DFT results

Crystal  Symmetry  System  Functional  Remark  Result
TiNb₂S₆  P3m1, no. 156  -  RPBE  on (0001)  areal double-layer capacitance C_dl from DFT-RPBE 10.9 μF/cm²; potential of zero charge (RPBE) 1.32 V
HfTa2C2  P63mc  no spin  DFT (r2SCAN)  -  formation enthalpy -0.79 eV atom⁻¹
ZnSbO₃F  Immm, no. 71  -  hybrid DFT (HSE06)  -  calculated energy band gap 3.08 eV
Li₂Ge₂O₅  Ccc2, no. 37  -  a fit to the RPA's screening (on r2SCAN's bands)  -  range-separation parameter μ 1.33 Å⁻¹
Li₅IrPt₄In₆  F4̄3m, no. 216  -  r2SCAN+rVV10  -  magnetic moment per atom 0.00 μ_B/atom
TiVO3  R-3  -  r2SCAN+U  -  mean atomic volume 10.5 A^3/atom
BaYScTe4  Pnma  (100) surface  DFT (r2SCAN)  -  ionisation energy 4.48 eV
Zn₂(NH₂)F₃  C2, no. 5  -  hybrid DFT (HSE06)  -  calculated E_g^dir 5.33 eV; D_calc 2.76 g/cm³; decomposition energy ΔE_d (compound minus competing phases) 25 meV/atom
Zr₃RuOs₂B₃  Pmma, no. 51  (101) face  DFT (r2SCAN)  -  vacuum work function 3.84 eV
Y₂Fe₃Co  R3̄m, no. 166  -  DFT (r2SCAN)  -  shear elastic modulus 59 GPa; Young modulus 149 GPa
CsPd9Ag6S2  P-3  -  DFT (r2SCAN)  -  calculated energy band gap 0.00 eV
Hf₁₂CdPbGe₄C₆  P6̄, no. 174  -  DFT (r2SCAN)  -  D_calc 11.87 g/cm³; decomposition energy ΔE_d (compound minus competing phases) 59 meV/atom; atomisation energy per atom 6.71 eV atom⁻¹; density of states at the Fermi level 0.37 per eV per atom
Y(BF4)3  P63/m  -  DFT (r2SCAN)  -  shear elastic modulus 17 GPa; Young modulus 42 GPa
Sr₂Bi₂O₅  P2₁/m, no. 11  -  the study of doping limits (r2SCAN, against HSE06's band edges)  -  n-type doping limit below the CBM 0.21 eV
Zn₃Sb₄O₆F₆  I4̄3m, no. 217  -  a hybrid's calculation of manganese's light (HSE06 ΔSCF on r2SCAN+U's structure, scaled to measurement)  -  Mn²⁺ emission energy 2.15 eV
YHfNi₂  Amm2, no. 38  -  DFT (r2SCAN)  -  D_calc 9.00 g/cm³; decomposition energy ΔE_d (compound minus competing phases) 68 meV/atom; atomisation energy per atom 5.32 eV atom⁻¹; density of states at the Fermi level 0.64 per eV per atom